First-principles data

## NaCl-type YTe
GGA-PBE results
density ρ: 6.126 g/cc
mean nearest-neighbor separation: 3.084 Å
lattice constant a: 6.169 Å
shortest Y nearest-neighbor distance: 3.084 Å
expt.: a = 6.093 Å

## Sn4S3Se2Te3 (No. 6), -3.6% [010] uniaxial strain, lateral dimensions fixed
PBE+D3(BJ) results
average DOS within approximately ±0.4 eV of the Fermi level: 0.319 states/eV per atom
strain energy: 9.074 meV per atom
uniaxial stress (tension positive): -2.788 GPa